Calculated properties

Within DFT-PBEsol, AlTiO3 in P3m1 (at 4.5 GPa) is found to have a V/N of 10 A^3/atom.
Within PET-OMAD-S+D3(BJ) (machine-learned potential), CaZn2P2 in P-3m1 is found to have a V/N of 18 A^3/atom. As measured, it has a volume of 19.31 Å³/atom (diffraction).
Within PET-OMat-S (machine-learned potential), AsIn3P2 in C2221, No. 20 is found to have a V/N of 27 A^3/atom.
MoNbS2Se2 in P3m1, No. 156 was studied in GFN1-xTB (tight binding), where its V/N equals 18 A^3/atom.
MoNbSeTe3 in P3m1, No. 156 was studied in rev-vdW-DF2, where its V/N equals 25 A^3/atom.
Within DFT-PBEsol, In2GaAl3P6 in P-4m2 (-3% biaxial strain in the (110) plane) is found to have a V/N of 21 A^3/atom.
CSi5Sn2 in Cmm2, No. 35 (-2.25% [010] uniaxial strain) was studied in revPBE+D3(BJ), where its V/N equals 20 A^3/atom.
rutile hafnium dioxide in P42/mnm, No. 136 was studied in DFT-PBEsol, where its V/N equals 12 A^3/atom. Experimentally, HfO2 (P21/c) has a volume of 11.53 Å³/atom (diffraction).
Bi2CaO6Sn in R-3, No. 148 ((0001)-plane biaxial strain: +0.75%) was studied in DFT-PBE, where its V/N equals 16 A^3/atom.
CoLi2MnO4 in I-4m2, No. 119 was studied in PET-OMat-S (machine-learned potential), where its V/N equals 9 A^3/atom.
Within DFT-PBE, Pb4SSe3 in P4/mmm (-1.5% uniaxial strain along [001]) is found to have a V/N of 29 A^3/atom.
Mn2Pd3Ag3 in I4mm (-0.75% uniaxial strain along [001]) was studied in DFT-PBE, where its V/N equals 16 A^3/atom.
AgCuInSn in P3m1, No. 156 ((10-10)-plane biaxial strain: +3%) was studied in DFT (LDA), where its V/N equals 21 A^3/atom.
Within MACE-MPA-0 (machine-learned potential), Hf2NbO8Zr in Pmm2, No. 25 ((010)-plane biaxial strain: +2.4%) is found to have a V/N of 12 A^3/atom.
Within DFT-PBE, Cd2HgS3 in P63mc, No. 186 is found to have a V/N of 26 A^3/atom.
Within PBE+U, EuFe4Co5Ge4 in I4/mcm is found to have a V/N of 14 A^3/atom.
Within SevenNet-l3i5 (machine-learned potential), rock-salt scandium mononitride in Fm-3m, No. 225 is found to have a V/N of 11 A^3/atom. Experimentally, ScN (Fm-3m) has a volume of 10.94 Å³/atom (diffraction).
Within DFT-PBEsol, In2PSb in R3m is found to have a V/N of 30 A^3/atom.
zirconium orthosilicate in P321, No. 150 was studied in SevenNet-0 (machine-learned potential), where its V/N equals 21 A^3/atom. Experimentally, ZrSiO4 (I41/amd) has a volume of 10.93 Å³/atom (diffraction).
Within DFT-PBEsol, Al5Cu2NiRh2 in C2/m, No. 12 (-1.6% [010] uniaxial strain) is found to have a V/N of 14 A^3/atom.
Within DFT-PBEsol, Co2NbRu2Ta in Imm2, No. 44 (-1% [010] uniaxial strain) is found to have a V/N of 14 A^3/atom.
Within DFT-PBE, AlAs4GaIn2 in Pm, No. 6 is found to have a V/N of 27 A^3/atom.
LaNaO6Zr2 in P4/mmm, No. 123 was studied in DFT-PBE, where its V/N equals 14 A^3/atom.
Within SevenNet-l3i5 (machine-learned potential), FeCoPtNi in Pmmm (+1.5% biaxial strain in the (001) plane) is found to have a V/N of 12 A^3/atom.